low-temperature monoclinic BaBiO3 in P21/c, holes by r²SCAN+SOC (remark: The undoped crystal's own electrons and holes change the coefficient by 10 μV/K or more up to 10¹⁸ per cm³ at 300 K, up to 10²⁰ at 600 K and up to 10²⁰ at 900 K, and the second set's often at heavier doping and lower temperature too. Those values, of which some even have their sign reversed, hang on the gap, and on giving electrons and holes the same relaxation time. r2SCAN usually makes a gap too narrow. HSE06 gives these bands a gap of 0.60 eV) → highest power factor over relaxation time (300 K) 30 ×10¹⁰ W/(m K² s), highest power factor over relaxation time (600 K) 58 ×10¹⁰ W/(m K² s), highest power factor over relaxation time (900 K) 76 ×10¹⁰ W/(m K² s)
lanarkite-type lead oxymolybdate by r2SCAN → volume 17.5 Å³/atom; vs lab value: volume = 17.19 Å³/atom (293 K, diffraction)